{"compound": "tantalum disulfide", "space_group": "#166", "method": "DFT-LDA", "remark": "doubtful: it includes the strain energy of another functional's geometry", "formation energy [eV per atom]": -1.2, "lab value": "TaS2 (P63/mmc): formation enthalpy = -354 kJ/mol, or -1.223 eV/atom (powder, Kubaschewski's thermochemical tables)"}
{"compound": "marshite (copper(I) iodide)", "system": "neutral iodine vacancy (VI), 32-atom cell", "method": "DFT (r2SCAN)", "computed widest gap near the Fermi level [eV]": 0.344, "computed gap between filled and empty levels [eV]": 0.000, "lab value": "undoped CuI (zincblende, F-43m): band gap = 3.12 eV (4 K, exciton absorption series)"}
{"compound": "La2YScO6", "space_group": "#6", "method": "MACE-MPA-0 (machine-learned potential)", "elastic Debye temperature [K]": 347.9}
{"compound": "CsKBi2O6", "space_group": "#225", "method": "PBE+D3(BJ)", "bulk modulus [GPa]": 77}
{"compound": "RhIrO4", "space_group": "#65", "system": "(010) facet, 9.5 Å film", "method": "DFT (PBEsol)", "computed band gap [eV]": 0.0}
{"compound": "Ga2AlAs3", "space_group": "#156", "system": "(11-20) facet, 10.1 Å film", "method": "hybrid DFT (HSE06)", "computed smallest direct gap [eV]": 1.778}
{"compound": "MnP-type NiSi", "space_group": "Pnma", "system": "(001) surface, 8.4 Å film", "method": "DFT-LDA", "surface energy [J/m²]": 2.4}
{"compound": "beta-gallium oxide", "space_group": "#12", "system": "(100) facet, 6.0 Å film", "method": "PBE+D4", "remark": "doubtful: it includes the strain energy of another functional's geometry", "surface energy [J/m²]": 0.8}
{"compound": "thorium germanate", "space_group": "#141", "system": "(110) facet, 12.8 Å film", "method": "HSE06+D3(BJ)", "ionization potential [eV]": 8.1}
{"compound": "TaNbN2", "space_group": "#38", "system": "neutral niobium antisite on the tantalum site (NbTa), under +3% of biaxial strain in the (11-20) plane, 32-atom cell, from the pure elements", "method": "DFT (PBEsol)", "remark": "doubtful: it includes the strain energy of another functional's geometry", "formation energy [eV]": -0.1}
{"compound": "Ca2MgP2O8", "space_group": "#166", "method": "revTPSS", "volume [Å³ per atom]": 11}
{"compound": "CSi3", "space_group": "R3m", "system": "(11-20) surface, 5.0 Å film", "method": "DFT (PBEsol)", "surface energy [J/m²]": 1.2}